{"compound": "monoclinic Pb2OF5", "space_group": "C2/m, no. 12", "method": "GGA-PBEsol", "cell volume per atom [Å³ per atom]": 16.0}
{"compound": "rhombohedral CaCoCr3O8", "space_group": "R-3m, no. 166", "method": "PBE+U", "cell volume per atom [Å³ per atom]": 12.6}
{"compound": "Si", "space_group": "C2/m", "system": "+0.8% biaxial strain in the (001) plane", "method": "GGA-PBE", "cell volume per atom [Å³ per atom]": 21.5, "experimental value": "unstrained Si (Fd-3m): volume 20.02 Å³/atom (diffraction)"}
{"compound": "orthorhombic AlTaO4", "space_group": "Pbcn, no. 60", "system": "-1.6% biaxial strain in the (010) plane", "method": "GGA-PBEsol", "cell volume per atom [Å³ per atom]": 9.8, "experimental value": "unstrained AlTaO4 (Pbcn): volume 10.06 Å³/atom (diffraction)"}
{"compound": "tetragonal B2PN", "space_group": "P-4m2, no. 115", "method": "PET-OMAD-S (machine-learned potential)", "cell volume per atom [Å³ per atom]": 8.7}
{"compound": "orthorhombic ScNbH2", "space_group": "Pmmm, no. 47", "system": "+2.4% biaxial strain in the (100) plane", "method": "PET-MAD-S 1.6 (machine-learned potential)", "cell volume per atom [Å³ per atom]": 12.1}
{"compound": "hexagonal SrAu2", "space_group": "P6/mmm, no. 191", "system": "-1% biaxial strain in the (0001) plane", "method": "r²SCAN", "cell volume per atom [Å³ per atom]": 25.3, "experimental value": "unstrained SrAu2 (Imma): volume 24.15 Å³/atom (diffraction)"}
{"compound": "orthorhombic FeCoPtRh", "space_group": "Pmmm, no. 47", "method": "LDA", "cell volume per atom [Å³ per atom]": 12.3}
{"compound": "Cu", "space_group": "Fm-3m", "method": "GGA-PBEsol", "cell volume per atom [Å³ per atom]": 11.2, "experimental value": "volume 11.83 Å³/atom (diffraction)"}
{"compound": "A15 Mo3Ge", "space_group": "Pm-3n", "method": "GGA-PBE", "cell volume per atom [Å³ per atom]": 15.2}
{"compound": "monoclinic InGa5N6", "space_group": "Cm, no. 8", "system": "+0.5% biaxial strain in the (001) plane", "method": "SevenNet-0 (machine-learned potential)", "cell volume per atom [Å³ per atom]": 12.5}
{"compound": "LaOBiS2", "space_group": "P4/nmm", "method": "PBE+D3(BJ)", "cell volume per atom [Å³ per atom]": 22.5}
{"compound": "rhombohedral Ga2PAs", "space_group": "R3m, no. 160", "system": "R3m order with 38% unlike pairs", "method": "PET-MAD-S 1.6 (machine-learned potential)", "cell volume per atom [Å³ per atom]": 21.5}
{"compound": "hexagonal Zr9W3MoCo", "space_group": "P6_3/mmc, no. 194", "method": "GGA-PBE", "cell volume per atom [Å³ per atom]": 20.3}
{"compound": "WMo2Si6", "space_group": "C222", "system": "-0.8% uniaxial strain along [001]", "method": "GGA-PBEsol", "cell volume per atom [Å³ per atom]": 13.2}
{"compound": "6H-GeC", "space_group": "P6_3mc, no. 186", "system": "started as P63mc", "method": "SevenNet-0 (machine-learned potential)", "cell volume per atom [Å³ per atom]": 12.2}
{"compound": "trigonal Fe3PtSeTe3", "space_group": "P3m1, no. 156", "method": "SevenNet-0 (machine-learned potential)", "cell volume per atom [Å³ per atom]": 18.8}
{"compound": "monoclinic Ru2PtNi", "space_group": "P2/m, no. 10", "method": "MACE-MPA-0 (machine-learned potential)", "cell volume per atom [Å³ per atom]": 13.7}
{"compound": "orthorhombic Co4Pd3Ni", "space_group": "Amm2, no. 38", "system": "-1% biaxial strain in the (001) plane", "method": "EAM (force field)", "cell volume per atom [Å³ per atom]": 12.6}
{"compound": "Li2CdPb", "space_group": "Fm-3m", "method": "r²SCAN", "cell volume per atom [Å³ per atom]": 19.7, "experimental value": "volume 18.71 Å³/atom (diffraction)"}
{"compound": "tetragonal Sr3HfTiO7", "space_group": "I4mm, no. 107", "system": "-2% biaxial strain in the (110) plane", "method": "PET-OMAD-S (machine-learned potential)", "cell volume per atom [Å³ per atom]": 13.3}
{"compound": "trigonal PdAuSn2", "space_group": "P-3m1, no. 164", "method": "PET-OMat-S (machine-learned potential)", "cell volume per atom [Å³ per atom]": 22.2}
{"compound": "orthorhombic ScCdInO4", "space_group": "Imma, no. 74", "system": "-1.5% uniaxial strain along [100]", "method": "MACE-MPA-0 (machine-learned potential)", "cell volume per atom [Å³ per atom]": 13.9}
{"compound": "tetragonal Cd2SeTe", "space_group": "P-4m2, no. 115", "system": "-0.8% biaxial strain in the (001) plane", "method": "PBE+SOC", "cell volume per atom [Å³ per atom]": 32.4}